First-principles data

rocksalt vanadium mononitride (space group #225) was studied in DFT-LDA, where its V/N equals 8 Å3/atom. Measurements on it find a volume of 8.79 Å³/atom (diffraction).
tetragonal InBi (indium monobismuthide) (space group #129) (-1.2% equibiaxial strain in (100)) was studied in PET-OMat-S (machine-learned potential), where its V/N equals 31 Å3/atom. As measured, unstrained InBi (P4/nmm) has a volume of 29.88 Å³/atom (diffraction).
Within DFT (r2SCAN), PbGe2Cl6 (space group C2/m) is found to have a V/N of 34 Å3/atom.
Within DFT (r2SCAN), tetragonal TaTi₄C₅ (space group #87) is found to have a V/N of 10 Å3/atom.
Within hybrid DFT (HSE06), monoclinic Cu₄Si₂TeSe₅ (space group #8) is found to have a V/N of 22 Å3/atom.
Within SevenNet-l3i5 (machine-learned potential), tetragonal SnCu₁₄Mn (space group #123) is found to have a V/N of 13 Å3/atom.
Within PET-OMat-S (machine-learned potential), URhGa5 (space group P4/mmm) is found to have a V/N of 18 Å3/atom.
Within DFT (PBEsol), tetragonal InVHf₂ (space group #123) is found to have a V/N of 19 Å3/atom.
rock-salt HgSe (space group Fm-3m) (at 3 GPa) was studied in optB88-vdW, where its V/N equals 23 Å3/atom. Experimentally, HgSe (F-43m) at ambient pressure has a volume of 28.07 Å³/atom (diffraction).
HfFeRhIn (space group P4/nmm) was studied in DFT (r2SCAN), where its V/N equals 16 Å3/atom.
triclinic C₁₀H₈BCl₂N₂ (space group #2) was studied in DFT-LDA, where its V/N equals 10 Å3/atom. Experimentally, it has a volume of 11.18 Å³/atom (100 K, diffraction).
Within MACE-MPA-0 (machine-learned potential), monoclinic CrW₄NbTiTa (space group #8) is found to have a V/N of 16 Å3/atom.
hexagonal Ru₂Si (space group #194) was studied in DFT (r2SCAN), where its V/N equals 13 Å3/atom.
PtCuAl2 (space group Cmme) was studied in hybrid DFT (HSE06), where its V/N equals 14 Å3/atom.
cubic AlAg₂NaF₆ (space group #225) (under 4.5 GPa pressure) was studied in DFT (r2SCAN), where its V/N equals 12 Å3/atom.
Within hybrid DFT (HSE06), rhombohedral SnPdF₆ (space group #166) is found to have a V/N of 13 Å3/atom.
Within hybrid DFT (HSE06), tetragonal Ta₂Ge (space group #139) is found to have a V/N of 17 Å3/atom.
Within rigid-ion Morse (force field), magnesium aluminum oxide spinel (space group #227) (+1.5% axial strain in the [111] direction) is found to have a V/N of 9 Å3/atom. In the lab, unstrained MgAl2O4 (Fd-3m) shows a volume of 9.87 Å³/atom (diffraction).
Within DFT-LDA, cubic MgMo₃ (space group #223) is found to have a V/N of 15 Å3/atom.
rhombohedral TaLaBa₂O₆ (space group #148) (-1% equibiaxial strain in (11-20)) was studied in DFT (PBEsol), where its V/N equals 16 Å3/atom.
monoclinic NiPtCo₆ (space group #12) (+2.4% axial strain in the [100] direction) was studied in DFT (PBEsol), where its V/N equals 11 Å3/atom.
rhombohedral Mg₃BeS₂Se₂ (space group #160) was studied in PET-MAD-S 1.6+D3(BJ) (machine-learned potential), where its V/N equals 22 Å3/atom.
Within r²SCAN+D3(BJ), trigonal GaAgP₂Se₆ (space group #163) (-1% equibiaxial strain in (0001)) is found to have a V/N of 23 Å3/atom. In the lab, unstrained GaAgP2Se6 (P-31c) shows a volume of 23.44 Å³/atom (diffraction).
Within PET-OMat-S (machine-learned potential), NbNi2Pt3Al2 (space group P3m1) is found to have a V/N of 15 Å3/atom.